DFT results

Al2BAs3 (Imm2), +1% biaxial strain in the (100) plane, other dimensions held by HSE03 => calculated direct band gap 1.588 eV, energy difference ΔE with respect to the unstrained lattice 2.851 meV atom⁻¹, mean in-plane normal stress in the tension-positive convention 2.306 GPa
Al6P5Sb (P3m1) by PET-OMat-S (machine-learned potential) (remark: without LO-TO splitting) => highest-frequency Γ mode without LO–TO splitting 449 cm^-1
NbRb2CsSe3Te (Cm), +3% [010] uniaxial strain, lateral dimensions fixed by HSE06 => average nearest-neighbor distance ⟨d_NN⟩ 2.840 Å, smallest first-neighbour distance of rubidium 3.425 Å, longest Rb bond length in the first coordination shell 3.850 Å
Cu3As (tricopper arsenide) (Pm-3m) by r²SCAN+SOC => volume per atom 23.2 Å³ per atom [experimental value: Cu3As (P-3c1): volume 13.48 Å³/atom (diffraction)]
antiperovskite Sr3SnO (Pm-3m), +1.6% uniaxial strain along [001] by MACE-MPA-0+D3(BJ) (machine-learned potential) (remark: without LO-TO splitting) => highest-frequency Γ mode without LO–TO splitting 239 cm^-1
Al3P2As (P3m1) by LDA (remark: without LO-TO splitting) => highest-frequency Γ mode without LO–TO splitting 440 cm^-1
CuNi4La (F-43m) by revTPSS => DOS within ~0.2 eV of E_F 1.073 states/eV per atom
Al2MnV (F-43m) by r2SCAN (remark: without LO-TO splitting) => highest-frequency Γ mode without LO–TO splitting 431 cm^-1
SnAlAu2Sr (Imm2) by r2SCAN => D_calc 8.892 g/cm³, average nearest-neighbor distance ⟨d_NN⟩ 2.732 Å, lattice parameter a 4.493 Å, unit cell dimension b 4.546 Å, cell parameter along the c axis 11.47 Å, Al-site bond length averaged over the 5 nearest neighbours 2.628 Å
Ga6AgCuSc4 (Fmm2) by HSE06 => volume per atom 17.7 Å³ per atom
NiPd2 (I4/mmm), uniaxial strain ε = +1% along [001] by PBEsol => DOS within ~0.2 eV of E_F 1.539 states/eV per atom, ⟨v_F⟩ 2.889 10⁵ m/s, spin polarization near the Fermi level -69.35 %, largest atomic spin magnetic moment 0.867 μB, energy difference ΔE with respect to the unstrained lattice 0.439 meV atom⁻¹, uniaxial stress (+ tensile, − compressive) 1.049 GPa
WSi3C4 (Amm2), (001)-plane biaxial strain: -1.5% by PBEsol => volume per atom 10.9 Å³ per atom
PtVHf2 (Fm-3m) by PBEsol => magnetic moment 0.25 μB per atom
Mo4Ta (I4/m), (001)-plane biaxial strain: +2.4% by LDA => DOS within ~0.2 eV of E_F 0.526 states/eV per atom
Cd2Sc (P6/mmm), fixed ScZn2 cell by HSE06 => DOS within ~0.2 eV of E_F 0.443 states/eV per atom, ⟨v_F⟩ 6.518 10⁵ m/s
Al2PSb (Cm), fixed Ga2PSb cell by r²SCAN+D3(BJ) => calculated band-gap energy 1.05 eV
W10MoNb (P-1) by HSE06 => calculated band-gap energy 0.00 eV
MoNbTa2S8 (Pmm2) by HSE06+D3(BJ) => lowest optical-branch frequency at the BZ center (negative for an imaginary mode) 28.05 cm^-1
SnHfO4 (C2/c), (100)-plane biaxial strain: +0.75% by PBEsol => lowest optical-branch frequency at the BZ center (negative for an imaginary mode) 107.2 cm^-1, direction-averaged optical dielectric constant 5.049, static refractive index n(0) averaged over directions 2.247
Ga2InBAs4 (Cm) by vdW-DF2 (remark: doubtful: it includes the strain energy of another functional's geometry) => formation enthalpy 0.02 eV atom⁻¹
HgCu2GeS2Te2 (C2) by vdW-DF2 => volume per atom 27.5 Å³ per atom
PbCdSn2Se4 (P2/m), +0.75% uniaxial strain along [100] by r2SCAN => longest Sn bond length in the first coordination shell 3.062 Å
Hf2SiGe (Pmn21) by HSE06 => volume per atom 17.6 Å³ per atom
Al2InSc2N5 (R3m) by PBEsol (remark: without LO-TO splitting) => highest-frequency Γ mode without LO–TO splitting 705 cm^-1